Calculated properties

Compound  Space group  Case  Theory  Remark  Result  experimental value
HfMgAl2  #123  -  GGA-PBEsol  -  elastic constant C13 57.48 GPa; elastic constant C33 174.8 GPa; elastic constant C44 79.13 GPa; Drude plasma energy (mean over directions) 5.250 eV; Drude plasma energy (in the basal plane) 5.113 eV; Drude plasma energy (along c) 5.514 eV  -
MgZrRhZn  #216  -  PET-OMat-S (machine-learned potential)  -  longitudinal speed of sound in a polycrystal 4.803 km/s; transverse speed of sound in a polycrystal 2.278 km/s; elastic Debye temperature 295.9 K  -
ScCu5  #216  -  r²SCAN  doubtful: two programs disagree under PBEsol  Drude plasma energy (mean over directions) 4.071 eV  -
PtPd2Au  P4/mmm  -  r²SCAN  -  density 16.09 g/cm³; mean distance to the nearest neighbour 2.794 Å; lattice constant a 3.999 Å; lattice constant c 3.903 Å; mean distance from the Au site to its 12 nearest neighbours 2.805 Å  -
Ba2La4SO7  #160  +3% biaxial strain in the (0001) plane  PET-OMAD-S+D3(BJ) (machine-learned potential)  without LO-TO splitting  highest zone-center phonon frequency 470 cm⁻¹  -
Si5C  #187  -1% uniaxial strain along [1-100]  HSE  -  volume 16.5 Å³ per atom  -
Ba2PdH4  #139  -  vdW-DF-cx  doubtful  hole mass (harmonic mean over directions) 2.634 m_e  -
Ba2SrPbPt2O6  #8  +1.6% biaxial strain in the (010) plane  HSE  -  longest distance from O to its first shell of neighbours 2.074 Å; strain normal to the (010) plane -0.650 %  -
Li2BaZrO4  I-42m  -  RPA@r²SCAN  -  formation energy -2.86 eV per atom  -
MnCo3  R-3m  on the lattice of RuCo3  SevenNet-l3i5 (machine-learned potential)  without LO-TO splitting  highest zone-center phonon frequency 366 cm⁻¹  -
KScTe2  #166  -  r²SCAN+D3(BJ)-ATM  -  calculated band gap 1.10 eV  -
ordered In0.2Al0.8Sb0.2As0.8  #160  -  HSE  -  calculated smallest direct gap 1.352 eV  -
GaAl2P3  I-4m2  -1% biaxial strain in the (001) plane  r²SCAN  -  lattice constant a 3.827 Å; lattice constant c 16.54 Å; density 2.970 g/cm³; mean distance to the nearest neighbour 2.357 Å; shortest distance from Ga to its first shell of neighbours 2.358 Å; longest distance from Ga to its first shell of neighbours 2.358 Å  -
Nb2MoSi6  C222  -  DFT-LDA  -  formation energy -0.61 eV per atom  -
MgAg2SiTe4  #121  -  MACE-MPA-0 (machine-learned potential)  -  elastic constant C44 15.97 GPa; Poisson's ratio (Hill average) 0.356; longitudinal speed of sound in a polycrystal 3.260 km/s; transverse speed of sound in a polycrystal 1.542 km/s; elastic Debye temperature 162.2 K  -
CB4Cl6O  R3m  at 4.5 GPa  r²SCAN+D3(BJ)  -  lattice constant a 10.19 Å; lattice constant c 6.929 Å; density 2.272 g/cm³; mean distance to the nearest neighbour 1.601 Å; shortest distance from C to its first shell of neighbours 1.125 Å; longest distance from C to its first shell of neighbours 1.125 Å  CB4Cl6O (R3m) at ambient pressure: a = 11.15, c = 7.586 Å (292 K, diffraction)
VMn3Ga2C2  #156  -  GGA-PBEsol  without LO-TO splitting  highest zone-center phonon frequency 711 cm⁻¹  -
kesterite Cu2ZnSnSe4  -  +1% biaxial strain in the (100) plane  r²SCAN  -  energy relative to the unstrained cell 1.038 meV/atom; mean in-plane stress, positive in tension 0.714 GPa  -
TiPd2Cd  #123  on the lattice of TiPd2In  GGA-PBEsol  -  density of states within about 0.2 eV of the Fermi level 0.998 states/eV per atom; mean Fermi velocity 2.697 10⁵ m/s; Drude plasma energy (mean over directions) 4.279 eV; Drude plasma energy (in the basal plane) 4.456 eV; Drude plasma energy (along c) 3.901 eV; resistivity times mean free path, ρλ (mean over directions) 10.11 10⁻¹⁶ Ω m²  -
Zr3Se2  #139  -  DFT-LDA  -  formation energy -1.13 eV per atom  -
Na3NbSe4  #217  -  PET-OMat-S (machine-learned potential)  without LO-TO splitting  highest zone-center phonon frequency 286 cm⁻¹  -
Ru2ZrN  #65  -  MACE-MPA-0 (machine-learned potential)  -  bulk modulus 190 GPa  -
HfNiP  #187  -  WC  -  density of states within about 0.2 eV of the Fermi level 0.548 states/eV per atom; mean Fermi velocity 4.280 10⁵ m/s  -
CdZn3Hg2S5Se  #8  +2.4% biaxial strain in the (001) plane  HSE  -  calculated smallest direct gap 1.372 eV; energy relative to the unstrained cell 9.231 meV/atom; mean in-plane stress, positive in tension 2.615 GPa  -